C14H6K2O18Tb2 (P-1): theory against experiment

### Volume
| source | value | notes |
|---|---|---|
| r2SCAN+rVV10 | 11.44 Å³/atom | calculated |
| expt. | 11.90 Å³/atom | 293 K, diffraction |